DFT results

Measurements on InTaO4 (P2/c) find a highest zone-centre phonon of 829 cm⁻¹ (powder, Raman scattering). GGA-PBEsol gives indium orthotantalate (InTaO4) in C2/m (remark: without LO-TO splitting) a highest Γ-point phonon frequency of 896 cm-1.
HSE predicts that A15 V3Au ((001) plane strained biaxially by +2.4%) (remark: without LO-TO splitting) has a highest Γ-point phonon frequency of 271 cm-1.
MACE-MPA-0 (machine-learned potential) gives PbZn3STe3 in R3m (remark: without LO-TO splitting) a highest Γ-point phonon frequency of 236 cm-1.
r²SCAN gives InGaAl2N4 in C2/m (pressurized to 4 GPa) (remark: without LO-TO splitting) a highest Γ-point phonon frequency of 723 cm-1.
HSE12s gives triiron aluminide (Fe3Al) in Fm-3m (remark: doubtful: the cells may be in different spin or electronic states, so their differences needn't come from the stated change; without LO-TO splitting) a highest Γ-point phonon frequency of 304 cm-1.
PET-OMat-S (machine-learned potential) predicts that Nb2InC MAX phase in P63/mmc (remark: without LO-TO splitting) has a highest Γ-point phonon frequency of 622 cm-1.
rVV10 predicts that MgGeO2 in P6_3mc (remark: without LO-TO splitting) has a highest Γ-point phonon frequency of 594 cm-1.
SevenNet-0 (machine-learned potential) gives RhIn6 in P4/mmm (remark: doubtful: it relaxed to a cell whose proportions differ from the given one's by over 8%; without LO-TO splitting) a highest Γ-point phonon frequency of 157 cm-1.
HSE06+D3(BJ) gives N2S3O2 in C2/c (pressurized to 8 GPa) (remark: without LO-TO splitting) a highest Γ-point phonon frequency of 1267 cm-1.
HSE gives Be2MgCdSe4 in I-4 (remark: without LO-TO splitting) a highest Γ-point phonon frequency of 504 cm-1.
GGA-PBEsol gives V2MoMn in F-43m (remark: without LO-TO splitting) a highest Γ-point phonon frequency of 308 cm-1.
GGA-PBEsol gives tungsten dinitride (WN2) in Fd-3m (remark: without LO-TO splitting) a highest Γ-point phonon frequency of 1234 cm-1.
r²SCAN gives Sc6AlN7 in Immm (under biaxial strain of +1.6% in the (001) plane, other dimensions fixed) (remark: without LO-TO splitting) a highest Γ-point phonon frequency of 693 cm-1.
PET-OMAD-S (machine-learned potential) gives SnSi2Ge3 in Cm (+2% biaxial strain in the (001) plane, other dimensions held) (remark: without LO-TO splitting) a highest Γ-point phonon frequency of 422 cm-1.
SevenNet-l3i5 (machine-learned potential) predicts that BaB2HfO6 in R-3c (remark: without LO-TO splitting) has a highest Γ-point phonon frequency of 1211 cm-1.
CHGNet 0.3.0+D3(BJ) (machine-learned potential) predicts that aluminum trichloride (AlCl3) in R-3 (pressurized to 3 GPa) (remark: without LO-TO splitting) has a highest Γ-point phonon frequency of 358 cm-1.
r²SCAN+D3(BJ) gives HfTiTe4 in P2/m (pressurized to 3 GPa) (remark: without LO-TO splitting) a highest Γ-point phonon frequency of 263 cm-1.
BEEF-vdW gives AuF2 in Cmce (+2% uniaxial strain along [001]) (remark: doubtful: it relaxed to a cell whose proportions differ from the given one's by over 8%; without LO-TO splitting) a highest Γ-point phonon frequency of 440 cm-1.
Stillinger-Weber (force field) gives HgCd4SeTe4 in R3m ((0001) plane strained biaxially by +1.5%) (remark: without LO-TO splitting) a highest Γ-point phonon frequency of 229 cm-1.
PET-MAD-S 1.6 (machine-learned potential) predicts that Ga3Al3P4Bi2 in Pmm2 (remark: without LO-TO splitting) has a highest Γ-point phonon frequency of 430 cm-1.
MACE-MPA-0 (machine-learned potential) gives ZrAu2 in I4/mmm (using the NbAu2 cell parameters) (remark: without LO-TO splitting) a highest Γ-point phonon frequency of 195 cm-1.
SevenNet-l3i5+D3(BJ) (machine-learned potential) gives zirconium(IV) chloride (ZrCl4) in I-42m (remark: without LO-TO splitting) a highest Γ-point phonon frequency of 395 cm-1.
AM05 gives α-Ti in P63/mmc (-1% uniaxial strain along [11-20]) (remark: without LO-TO splitting) a highest Γ-point phonon frequency of 192 cm-1.
MACE-MPA-0 (machine-learned potential) predicts that vanadium(II) selenide (VSe) in P6_3/mmc (+1% [0001] uniaxial strain) (remark: not the ground state; without LO-TO splitting) has a highest Γ-point phonon frequency of 203 cm-1.
PET-OMat-S (machine-learned potential) gives Na2Ag2ThS4 in C2/m (remark: without LO-TO splitting) a highest Γ-point phonon frequency of 279 cm-1.
In experiments on TiNiO3 (R-3), the highest zone-centre phonon is 705 cm⁻¹ (powder, Raman spectroscopy). r²SCAN gives ilmenite-type TiNiO3 (remark: not the ground state; without LO-TO splitting) a highest Γ-point phonon frequency of 696 cm-1.
GGA-PBEsol gives In2Al2AsSb3 in R3m (using the In2Al2PSb3 cell parameters) (remark: without LO-TO splitting) a highest Γ-point phonon frequency of 348 cm-1.
r²SCAN gives stannite Cu2CdSnSe4 in I-42m (remark: without LO-TO splitting) a highest Γ-point phonon frequency of 228 cm-1.
GGA-PBEsol gives Ba3HfTi2O9 in P-3m1 (remark: without LO-TO splitting) a highest Γ-point phonon frequency of 777 cm-1.
GGA-PBEsol gives InAl2P2N in P3m1 (remark: without LO-TO splitting) a highest Γ-point phonon frequency of 679 cm-1.
r²SCAN predicts that SrCa3S4 in P4/mmm (remark: without LO-TO splitting) has a highest Γ-point phonon frequency of 290 cm-1.
SevenNet-0 (machine-learned potential) predicts that Co2GaBiO6 in R3 (remark: not the ground state; without LO-TO splitting) has a highest Γ-point phonon frequency of 535 cm-1.